First-principles data

Ta3AlB8 (P6/mmm) by DFT (PBEsol) (remark: doubtful: the average over energy may be far from the value at the Fermi level itself, and can even change the other way) → density of states N(E) averaged over approximately EF ± 0.4 eV 0.234 states/eV per atom
NbPtGe (P-6m2), neutral antisite platinum on the germanium sublattice (Pt_{Ge}), 36-site supercell, all Δμ = 0 relative to the elemental phases by PET-OMat-S (machine-learned potential) → formation enthalpy -0.89 eV
Rb2PBr5 (I4mm), (100) surface plane, 15.4 Å thick layer by DFT (PBEsol) → surface energy γ 0.10 J/m²
Ba4Zn2As2BiSb (Pm) by r2SCANh → calculated band gap Eg 1.07 eV
Ir4Ga3Al (P4/mmm), neutral Al-on-Ga antisite (site 2 of 2), 32-atom cell, from the pure elements by r2SCAN meta-GGA → formation enthalpy -1.17 eV
NbW2Mo2S10 (Cm), sheet, 1 layer by HSEsol → density of states N(E) averaged over approximately EF ± 0.2 eV 0.159 states/eV per atom
Sc2Ir3Zn (P-3m1), (10-10) surface, 11.5 Å film by HSE06 hybrid DFT → work function φ 3.85 eV
GaAl4AsSb4 (Imm2), (100) surface plane, 6.4 Å thick layer by r2SCAN meta-GGA → ionization energy 5.20 eV
Hf2AlN (R-3m) by SOGGA → density of states N(E) averaged over approximately EF ± 0.2 eV 0.337 states/eV per atom, avg. Fermi velocity vF 5.076 10⁵ m/s
KAs (P2_12_12_1) by PET-OMAD-S (machine-learned potential) → average volume per atom 30.8 Å³ per atom [experiment: volume = 34.11 Å³/atom (diffraction)]
V4Mo3Co (P4/mmm) by DFT (PBEsol) → density of states N(E) averaged over approximately EF ± 0.4 eV 0.940 states/eV per atom, degree of spin polarisation around EF 8.26 %, largest atomic spin magnetic moment 0.889 μ_B
H3CdSI3 (P1), two-dimensional crystal, 4L by GAM (remark: doubtful) → ionization energy 4.42 eV
Hf2As (P-62m) by PET-OMAD-S (machine-learned potential) → B0 130 GPa
antiferroelectric KCN, sulfur replacing nitrogen (S_{N}), sublattice concentration 1/8 by PBEsol+SOC → total spin magnetic moment of the cell 1 μ_B, largest atomic spin magnetic moment 0.329 μ_B, maximum on-site orbital magnetic moment (absolute value) 0.021 μ_B
Li2AcBS4 (I-42m), (100) surface plane, 15.8 Å thick layer by HSE06 hybrid DFT → average nearest-neighbor distance 2.190 Å, extent of the slab's atomic coordinates along the surface normal 15.19 Å, minimum atomic pair distance r_min 1.920 Å
Tl2HgSe2 (Pbam) by mBJ (remark: doubtful) → conduction-band effective mass 0.33 mₑ